Simulation summary

Task: estimate the r2SCANh result for Sr₂NbO₃N [I4mm].
Answer: net magnetic moment 0.00 μB/atom

Task: estimate the r2SCAN+U+rVV10 result for KFeO₂ [I4̄2d].
Answer: net magnetic moment 0.00 μB/atom

Q: What does GGA-PBE give for Ti3PtB4 [P-6m2]?
A: The density is 7.54 g/cm³, the energy above competing phases is 88 meV/atom, the cohesive energy is 6.74 eV/atom and the states at Fermi level is 0.58 per eV per atom.

Task: estimate the r²SCAN result for ZrTa₂CoB₆ [Amm2].
Answer: bulk modulus 269 GPa

Task: estimate the r²SCAN result for Rb2RuNbO6 [R-3].
Answer: volume 16.0 Å³/atom

Q: What does r²SCAN give for MoCoBe [Cmcm]?
A: The shear modulus is 116 GPa and the Young's modulus is 296 GPa.

Q: What does r²SCAN give for W2FeB2 [Immm] (remark: the magnetic order is undecided)?
A: The net magnetic moment is 0.00 μB/atom.

Q: What does GGA-PBE give for AgF₄ [P2₁/c]?
A: The largest atomic moment is 0.07 μB, the magnetisation is 0.03 T, the size of the spin polarisation at Fermi level is 66 % and the lead of parallel spins over the best other order is 3 meV per magnetic atom.

Q: What does GGA-PBE give for NaMgAs [P4/nmm]?
A: The calculated least direct gap is 0.95 eV.

Q: What does r2SCAN+rVV10 give for GeB₄O₈ [C2/c]?
A: The calculated band gap is 6.01 eV.

Task: estimate the GGA-PBE result for Ca₃Nd₂Ir₃O₁₂ [P6̄2m].
Answer: volume 12.8 Å³/atom

Task: estimate the r²SCAN result for URuGe [Pnma].
Answer: density 12.14 g/cm³, energy above competing phases 16 meV/atom, cohesive energy 5.75 eV/atom and states at Fermi level 0.85 per eV per atom

Task: estimate the r2SCAN+U result for CsMn₂F₆ [I4̄m2].
Answer: formation energy -2.88 eV/atom

Q: What does r2SCAN+rVV10 give for Lu₃H₂Te₃F [P6̄m2]?
A: The net magnetic moment is 0.00 μB/atom.

Q: What does r²SCAN give for LiVF₃ [R32]?
A: The net magnetic moment is 0.00 μB/atom.

Task: estimate the r2SCAN+rVV10 result for Al(SeO₃)Cl·6H₂O [R3].
Answer: formation energy -1.26 eV/atom

Q: What does r2SCAN+D4 give for LiTiTe2 [P-3m1]?
A: The net magnetic moment is 0.25 μB/atom.

Q: What does the RPA on formation and cohesion (on PBEsol's orbitals) give for YRh₂Al₃ [P6/mmm]?
A: The formation energy by the RPA is -0.90 eV per atom and the cohesive energy by the RPA is 4.98 eV per atom.

Task: estimate the RPBE result for NiBO₃ [R3̄] (compare: mixture).
Answer: band gap in RPBE 0.32 eV

Task: estimate the HSEsol result for RbLaBr₄ [R3̄m].
Answer: calculated least direct gap 5.20 eV, density 4.20 g/cm³ and energy above competing phases 56 meV/atom

Q: What does r2SCAN+rVV10 give for RbMoRe₂As₃ [P2₁/m]?
A: The volume is 23.9 Å³/atom.

Task: estimate the GGA-PBE result for K2Fe4O7 [P-31m].
Answer: formation energy -1.40 eV/atom

Task: estimate the r²SCAN result for ScCoC₂ [Amm2].
Answer: formation energy -0.35 eV/atom

Q: What does HSE give for NaTl₂VSe₄ [I4̄]?
A: The calculated band gap is 1.99 eV.

Task: estimate the r2SCAN+rVV10 result for Li₂AgVO₄ [I4̄2m].
Answer: net magnetic moment 0.00 μB/atom

Q: What does HSE give for K₄WO₄Te [Cm]?
A: The calculated least direct gap is 3.01 eV.

Task: estimate the r²SCAN result for LuCo₂B₆ [Immm].
Answer: net magnetic moment 0.00 μB/atom

Q: What does PBE linear response, mean field give for MnCo₄Al [Cmmm] (transition: Curie)?
A: The mean-field Curie temperature by linear response is 1608 K.

Task: estimate the r2SCAN+U result for Li2CrF6 [P21/c] (remark: the magnetic order is undecided).
Answer: largest atomic moment 1.64 μB, magnetisation 0.25 T and lead of parallel spins over the best other order 1 meV per magnetic atom

Q: What does GW (G0W0 from HSE06) give for Ba5H2Se3F10 [P1]?
A: The calculated band gap is 3.45 eV.

As measured, KOs2O6 (Fd-3m) has a volume of 14.25 Å³/atom (diffraction).
Task: estimate the GGA-PBE result for KOs2O6 [C2/m].
Answer: volume 15.2 Å³/atom

Q: What does GGA-PBE give for MnSe [P6̄m2]?
A: The net magnetic moment is 0.00 μB/atom.